Simulation summary

Mg2SnSiN4 in I-42m, at 4 GPa / HSE06+BSE / n_BSE(589 nm) 2.327
In3PO7 in R3m / HSE06+BSE / n_BSE(589 nm) 1.893
MgAl2Se3S in Cm / HSE06+BSE / n_BSE(589 nm) 2.439
CuAlSe2 (copper aluminum diselenide) in P42/m / HSE06+BSE / n_BSE(589 nm) 2.469 [expt.: CuAlSe2 (chalcopyrite, I-42d): refractive index = 2.6]
MgGeN2 (magnesium germanium nitride) in I-42d, at 6 GPa / HSE06+BSE / n_BSE(589 nm) 2.282
MgZn2O3 in P63mc / HSE06+BSE / n_BSE(589 nm) 2.071
GaAl2N3 in P-3m1, under +2.4% shear between [0001] and [1-100] / HSE06+BSE / n_BSE(589 nm) 2.499 [expt.: GaAl2N3 (alloy, P63mc): refractive index = 2.211 (film, along c, prism coupling at 632.8 nm)]
CdCN2 (cadmium cyanamide) in C2/m / HSE06+BSE / n_BSE(589 nm) 2.156
ordered CaS0.5Se0.5 in R-3m, uniaxial strain ∥ [0001]: -1.5% / HSE06+BSE / n_BSE(589 nm) 2.493
ordered Mg0.25Zn0.75O in Cmmm / HSE06+BSE / n_BSE(589 nm) 2.116
Mg2SiO4 (magnesium orthosilicate) in P-3m1 / HSE06+BSE / n_BSE(589 nm) 1.710 [expt.: Mg2SiO4 (olivine): refractive index = 1.651 (at 589 nm, mean index)]
ordered In0.5Ga0.5AlO3 in R3m / G0W0+BSE / n_BSE(589 nm) 1.863
AlBN2 in P-4m2, -1% biaxial strain in the (001) plane / HSE06+BSE / n_BSE(589 nm) 2.131
Li2CaOTe in P4/mmm / HSE06+BSE / n_BSE(589 nm) 2.688
ordered Mg0.75Zn0.25O in C2/m, ε_biax = -1.5% in the (100) plane / HSE06+BSE / n_BSE(589 nm) 1.893
chalcopyrite zinc silicon nitride, ε_biax = +2.4% in the (001) plane, all other strains zero / HSE06+BSE / n_BSE(589 nm) 2.334 [expt.: ZnSiN2 (Pna21): refractive index = 2.179 (film, at 676.4 nm, in the basal plane, TE min guided mode, assumed to be n_x)]
CN in Pnnm, ε_biax = +2.4% in the (010) plane, all other strains zero / HSE06+BSE / n_BSE(589 nm) 2.293 [expt.: CN (Pbca): refractive index = 1.462 (film, at 670 nm, 100 K, two-laser interferometry)]
LiGaS2 (lithium thiogallate) in I-42d / HSE06+BSE / n_BSE(589 nm) 2.369
MgI2 (magnesium iodide) in I-42d / HSE06+BSE / n_BSE(589 nm) 2.130
Ga2ZnGeO6 in R3 / HSE06+BSE / n_BSE(589 nm) 2.019
La2AlGaO6 in R-3 / HSE06+BSE / n_BSE(589 nm) 2.083
Bi2MoO6 in I-42m / HSE06+BSE / n_BSE(589 nm) 2.618
TlCdFBr2 in P21/m, ε_biax = -0.5% in the (001) plane / HSE06+BSE / n_BSE(589 nm) 2.264
ordered Hf0.75Zr0.25O2 in Pm / HSE06+BSE / n_BSE(589 nm) 2.379
PbSnO3 (lead metastannate) in Cmcm / HSE06+BSE / n_BSE(589 nm) 2.511
ordered Ga0.5Al0.5N in P3m1, ε_biax = -2.4% in the (10-10) plane / HSE06+BSE / n_BSE(589 nm) 2.281
Lu2O2Se (lutetium oxyselenide) in P-3m1 / HSE06+BSE / n_BSE(589 nm) 2.416
pyrite-type SiN2, ε_biax = +2.4% in the (001) plane, all other strains zero / HSE06+BSE / n_BSE(589 nm) 2.385
Ba2CdB2O6 in C2/m, uniaxial strain ∥ [010]: +2% / G0W0+BSE / n_BSE(589 nm) 1.875
ZnAl2SiN4 in I-42m / G0W0+BSE / n_BSE(589 nm) 2.135
Ga2O3 (gallium oxide) in R3m, lattice fixed to that of Al2O3 / HSE06+BSE / n_BSE(589 nm) 1.941 [expt.: unstrained Ga2O3 (C2/m): refractive index = 1.93]
Cd2Zr3O8 in C2/m, uniaxial strain ∥ [001]: -2.4% / HSE06+BSE / n_BSE(589 nm) 2.178